DFT results

compound & space group & case & theory & remark & result & expt. \\
\hline
MgCdZn3S5 & R3m & - & HLE17 & - & computed band gap 2.80 eV & - \\
RbBaAs & P4/nmm & cell parameters taken from RbBaSb & r²SCAN & - & mean distance to the nearest neighbour 3.618 Å; mean distance from the As site to its 8 nearest neighbours 3.709 Å & - \\
barium titanium trisulfide & C2/m & - & HSE06 & - & volume 23.4 Å³/atom & BaTiS3 (P63/mmc): volume = 22.92 Å³/atom (diffraction) \\
WTiRu6 & P-6m2 & - & PBEsol & - & density of states within about 0.2 eV of the Fermi level 1.209 states/eV per atom; shear modulus (Hill average) 126.2 GPa; Young's modulus (Hill average) 332.8 GPa; elastic constant C11 456.9 GPa; elastic constant C12 234.0 GPa; elastic constant C13 211.4 GPa & - \\
LaF$_{2}$I & R-3m & - & r2SCAN+D3(BJ) & - & lowest optical phonon at the zone centre (negative if imaginary) 39.85 cm⁻¹ & - \\
Cd$_{3}$Ga$_{3}$As$_{3}$SeS$_{2}$ & Cm & cell parameters taken from Cd$_{3}$Ga$_{3}$Sb$_{3}$SeS$_{2}$ & r²SCAN & - & mean distance to the nearest neighbour 2.529 Å; mean distance from the As site to its 4 nearest neighbours 2.622 Å & - \\
Fe$_{8}$Co$_{2}$SnSi & I4/mmm & - & LDA & - & magnetic moment 1.66 μB/atom & - \\
Ga2AlBN4 & P3m1 & - & vdW-DF3-opt1 & - & electron effective mass 0.30 m_e & - \\
C$_{7}$Ge$_{4}$Si & P3m1 & - & PET-OMat-S (machine-learned potential) & without LO-TO splitting & highest zone-center phonon 1122 cm-1 & - \\
Ga$_{2}$B$_{2}$AsBi$_{3}$ & C2 & - & r²SCAN & - & computed band gap 0.00 eV & - \\
SnSTe & P63mc & +2% uniaxial strain along [1-100] & mBEEF & - & density of states within about 0.2 eV of the Fermi level 0.177 states/eV per atom & - \\
CdSnS & P2$_{1}$/m & - & PET-OMat-S (machine-learned potential) & doubtful: the cells may differ in a second way, such as a distortion that only some of them made, so their differences needn't come from the stated change & volume 27.3 Å³/atom & - \\
Al$_{2}$Sc$_{2}$Zr & I4/mmm & - & HSE06 & - & formation energy -0.17 eV/atom & - \\
Hg$_{3}$Zn$_{3}$Se$_{4}$Te$_{2}$ & Cm & under an applied pressure of 2 GPa & r²SCAN & - & longest distance from Zn to its first shell of neighbours 2.628 Å; change in volume -3.525 % & - \\
TaGe & P213 & - & HSE06 & - & computed band gap 0.00 eV & - \\
Ni$_{2}$As & Fm-3m & - & GAM & - & elastic constant C44 63.26 GPa; Drude plasma energy (mean over directions) 6.175 eV; resistivity times mean free path, ρλ (mean over directions) 6.532 10⁻¹⁶ Ω m²; Poisson's ratio (Hill average) 0.366 & - \\